First-principles data

| compound | symmetry | functional | volume [Å³ per atom] | measured |
|---|---|---|---|---|
| Mg(IO3)2 | P2_1 | DFT (r2SCAN) | 14.9 | - |
| ZrMoP | P-62m | DFT (r2SCAN) | 16.0 | - |
| VNiP | Pnma | DFT (r2SCAN) | 11.5 | - |
| Sr3SbBO3 | P6_3/mmc | DFT (r2SCAN) | 21.1 | - |
| RaHfS3 | Pm-3m | r2SCAN+rVV10 | 25.1 | - |
| MgInAlO4 | C2/m | r2SCAN+rVV10 | 11.0 | - |
| LaAuGe | P6_3mc | DFT-PBE | 24.1 | volume 23.45 Å³/atom (diffraction) |
| CuZnS2 | I-42d | DFT (r2SCAN) | 18.4 | - |
| Ba2PtGe3 | P6/mmm | DFT (r2SCAN) | 27.2 | - |
| CaAl6 | Cmmm | DFT (r2SCAN) | 19.6 | - |
| ScNiSn | F-43m | DFT (r2SCAN) | 19.2 | ScNiSn (Pnma): volume 18.03 Å³/atom (diffraction) |
| ThPt2Al3 | P6/mmm | DFT (r2SCAN) | 18.2 | - |